crystal & space group & case & theory & remark & result & experiment \\
\hline
θ-CuGa2 & - & -2.25% equibiaxial strain in (001), other strain components zero & r2SCAN & - & density of states N(E) averaged over approximately E_F ± 0.2 eV 0.229 states/eV per atom; average Fermi velocity 11.45 10⁵ m/s; E_strain 11.02 meV per atom; mean in-plane normal stress in the tension-positive convention -5.336 GPa & - \\
cubic BaCl2 & Fm-3m & -0.75% uniaxial strain along [001] & LDA & - & V/N 30.2 Å3/atom & unstrained BaCl2 (Fm-3m): volume = 32.95 Å³/atom (diffraction) \\
SnSi6C7 & R3m & +2% biaxial strain in the (0001) plane & PET-OMat-S (machine-learned potential) & - & E_strain 12.89 meV per atom; mean in-plane normal stress in the tension-positive convention 8.790 GPa & - \\
SnI2 (tin(II) iodide) & - & two-dimensional (2D) nanosheet & PET-OMAD-S (machine-learned potential) & - & in-plane ⟨Y_2D⟩ 12.79 N/m & - \\
GaAl5Sb3As3 & #156 & - & PET-OMat-S (machine-learned potential) & - & elastic stiffness coefficient c44 28.98 GPa; ν_H 0.256; estimated Vickers hardness (empirical correlation) 4.833 GPa; v_L (polycrystal) 4.885 km s⁻¹; v_t (polycrystal) 2.797 km s⁻¹; Debye temperature from elastic wave velocities 308.9 K & - \\
RbAlPBr & Cc & - & vdW-DF-C09 & doubtful & m_e* 0.29 mₑ & - \\
In4GeO8 & C2/m & - & LAK & doubtful: it includes the strain energy of another functional's geometry & E_f -1.87 eV per atom & - \\
indium aluminum arsenide (InAl2As3) & #156 & under biaxial strain of -3% in the (0001) plane & revPBE+D3(BJ) & - & calculated E_gap 0.86 eV & - \\
intermetallic W3Ag & #166 & - & MACE-MPA-0 (machine-learned potential) & - & Hill shear modulus 70.04 GPa; VRH-averaged elastic modulus E 192.5 GPa; elastic stiffness coefficient c11 376.3 GPa; elastic stiffness coefficient c12 169.7 GPa; elastic stiffness coefficient c13 181.9 GPa; elastic stiffness coefficient c33 489.6 GPa & - \\
Mg2LaSbO6 & #148 & - & PBEsol & - & volumetric mass density 5.220 g/cm3; mean nearest-neighbor separation 2.050 Å; cell length a 5.573 Å; mean distance d_avg of the 9 nearest atoms from the Mg site 2.497 Å & - \\
MnSe & R-3m & -2% biaxial strain in the (0001) plane & PBE & - & out-of-plane strain ε_⊥ for the (0001) orientation 1.839 % & - \\
ZnNiCo4S8 & F-43m & - & PBE & - & V/N 15.2 Å3/atom & - \\
IrCu2Al3 & Fmm2 & at 1.5 GPa & revPBE & - & density of states N(E) averaged over approximately E_F ± 0.2 eV 0.341 states/eV per atom & - \\
B3Al3P5As & Pmm2 & - & r2SCAN & doubtful & m_e* 0.42 mₑ & - \\
Cs2IrCl3I3 & #160 & - & SevenNet-l3i5 (machine-learned potential) & - & V/N 39.0 Å3/atom & - \\
ScN & P63/mmc & - & LDA & - & calculated E_gap 0.22 eV & ScN (Fm-3m): band gap = 0.9 eV \\
Cs2NiF6 & Fm-3m & - & PBE & doubtful & harmonic mean of the directional hole effective masses 5.717 mₑ & - \\
As2Te3 & - & sheet & rSCAN & - & electron affinity (EA) 3.71 eV & - \\
ZrTe2I2 & - & two-dimensional (2D) nanosheet, keeping the ThTe2I2 lattice & r2SCAN & - & mean nearest-neighbor separation 2.896 Å; vertical height h between the lowest and highest atoms 4.634 Å; mean distance d_avg of the 8 nearest atoms from the Zr site 3.081 Å & - \\
C15 HfW2 & #227 & - & SevenNet-l3i5 (machine-learned potential) & without LO-TO splitting & highest phonon wavenumber at q = 0 (without LO–TO splitting) 245 cm^-1 & - \\
BaCaTi2O6 & Amm2 & -1.5% biaxial strain in the (001) plane, other dimensions held & r2SCAN & - & calculated E_g^dir 2.804 eV & - \\
HfW3Mo2N6 & P-3m1 & - & MACE-MPA-0 (machine-learned potential) & without LO-TO splitting & highest phonon wavenumber at q = 0 (without LO–TO splitting) 601 cm^-1 & - \\
TiO2 (titanium dioxide) & #154 & keeping the GeO2 lattice & PBEsol & - & total (electronic + ionic) dielectric constant 9.6 & unstrained TiO2 (rutile, P42/mnm): static permittivity = 85 (microwave substrate) \\
nickel copper nitride (Ni2Cu2N) & #123 & uniaxial strain ε = -0.8% along [110] & r2SCAN+rVV10 & - & net magnetic moment μ 0.14 μB/atom & - \\
TiCl2 (titanium dichloride) & #225 & - & r2SCAN & - & V/N 20.5 Å3/atom & - \\
potassium lanthanum hafnium oxide (KLaHf2O6) & #121 & - & PBEsol & - & volumetric mass density 7.841 g/cm3; mean nearest-neighbor separation 2.173 Å; cell length a 5.676 Å; cell parameter along the c axis 8.296 Å; mean distance d_avg of the 6 nearest atoms from the Hf site 2.071 Å & - \\
HfSiO4 & Cmmm & -1.2% biaxial strain in the (100) plane & PBE & - & total (electronic + ionic) dielectric constant 21.4 & unstrained HfSiO4 (amorphous): static permittivity = 11 \\
Ga4PAs3 & Pm & at 0.5 GPa & GFN1-xTB (tight binding) & - & V/N 23.4 Å3/atom & - \\
tetragonal hafnium oxide & - & uniaxial strain ε = +1% along [001] & PBEsol & without LO-TO splitting & highest phonon wavenumber at q = 0 (without LO–TO splitting) 676 cm^-1 & unstrained HfO2 (monoclinic, P21/c): highest zone-centre phonon = 774 cm⁻¹ (highest Raman-active mode, Raman spectroscopy) \\
KScSn2O6 & Amm2 & on the lattice of KScTi2O6 & PBE & - & m_e* 0.27 mₑ & - \\
thallium iron oxide (TlFeO3) & #167 & AFM stacking of FM (0001) layers & PBE & - & V/N 12.0 Å3/atom & TlFeO3 (Pnma): volume = 11.28 Å³/atom (diffraction) \\
LaNi5 (lanthanum pentanickel) & #191 & keeping the LuNi5 lattice & PBEsol & - & density of states N(E) averaged over approximately E_F ± 0.2 eV 0.987 states/eV per atom; electron spin polarization in an energy window around E_F -18.72 %; maximum local spin moment 0.278 Bohr magnetons & - \\